Computed values

cubic Al2 Ca1 (Fd-3m), lattice parameters set to CaPd2 values by PBE → density of states within about 0.2 eV of the Fermi level 0.451 states/eV per atom
Ta2VN3 (P-6) by PBEsol → volume 10.5 Å³/atom
MgGeO2 (P4/nmm) by rev-vdW-DF2 → hole mass (harmonic mean over directions) 1.149 m_e
cubic ordered Ge0.5Si0.5O2 (F-43m) by r2SCAN → volume 18.7 Å³/atom
MnP-type chromium phosphide (Pnma) by PBE → density of states within about 0.2 eV of the Fermi level 0.803 states/eV per atom
orthorhombic Al1 B1 N2 (Amm2) by GLLB-SC → mean electron mass 0.46 m_e
rhombohedral yttrium oxyfluoride (R-3m), R-3m before relaxation by r2SCAN → theoretical band gap 5.50 eV; vs lab value: band gap = 7.2 eV (powder)
orthorhombic Hf2 V1 Zr1 (Imm2), +0.5% (001) biaxial strain by PBE → net moment 0.46 μB/atom
tetragonal In1 P1 S4 (I-4) by optB88-vdW → hole mass (harmonic mean over directions) 0.844 m_e
perovskite potassium nickel trifluoride (Pm-3m), (001)-plane biaxial strain: +1.6%, cell clamped out of plane by RPBE (remark: doubtful) → energy relative to the unstrained cell 3.437 meV/atom, mean in-plane stress, positive in tension 2.312 GPa
rhombohedral dicalcium nitride (Ca2N) (R-3m) by LDA → volume 22.3 Å³/atom; vs lab value: volume = 24.02 Å³/atom (298 K, diffraction)
monoclinic Ni4 Pt3 (C2/m), ↑↓↑↓ spin stacking of (010) planes by PBE (remark: doubtful) → density of states within about 0.4 eV of the Fermi level 1.897 states/eV per atom
Li4GaBSb2 (R-3m) by PBE → density of states within about 0.4 eV of the Fermi level 0.218 states/eV per atom
tetragonal La1 Mn1 Zn2 (P4/mmm), ↑↓↑↓ spin stacking of (100) planes by PBEsol → density of states within about 0.4 eV of the Fermi level 0.861 states/eV per atom, largest spin moment on one atom 3.356 μB, energy relative to the ferromagnetic start 70.44 meV per Mn atom
Nb1 S2 Se2 W1, isolated sheet, +4.5% in-plane biaxial strain by revPBE (remark: doubtful) → work function 5.70 eV
trigonal Ag1 B2 C2 Li1 (P-3m1) by r2SCAN → lowest optical phonon at the zone centre (negative if imaginary) -93.51 cm⁻¹
orthorhombic Na1 Ni1 O4 V1 (Cmcm) by rev-vdW-DF2 (remark: doubtful) → hole mass (harmonic mean over directions) 2.932 m_e
orthorhombic Co1 Cu1 Fe1 Pd1 (Pmmm), -1.5% (001) biaxial strain by LAK → net moment 1.33 μB/atom
trigonal Al1 Mo1 N2 (P-3m1) by PET-OMat-S (machine-learned potential) → elastic constant C44 199.5 GPa, Poisson's ratio (Hill average) 0.221, longitudinal speed of sound in a polycrystal 9.076 km/s, transverse speed of sound in a polycrystal 5.435 km/s, elastic Debye temperature 851.0 K
monoclinic ordered GaP0.25As0.5Sb0.25 (Pm), (100)-plane biaxial strain: -1.5%, cell clamped out of plane by GFN1-xTB (tight binding) → energy relative to the unstrained cell 5.172 meV/atom, mean in-plane stress, positive in tension -2.313 GPa
rhombohedral potassium lutetium sulfide (KLuS2) (R-3m) by SevenNet-0 (machine-learned potential) → volume 25.2 Å³/atom; vs lab value: volume = 24.61 Å³/atom (301 K, diffraction)
tetragonal F4 Li1 Ni1 Tl1 (I4mm) by PBEsol → largest spin moment on one atom 1.678 μB
orthorhombic Ge1 Na2 S3 (Cmc21) by MACE-MPA-0+D3(BJ) (machine-learned potential) → lowest optical phonon at the zone centre (negative if imaginary) 60.97 cm⁻¹
trigonal Re1 S2 Se2 W1 (P3m1), under an applied pressure of 4.5 GPa by SCAN → density of states within about 0.2 eV of the Fermi level 0.395 states/eV per atom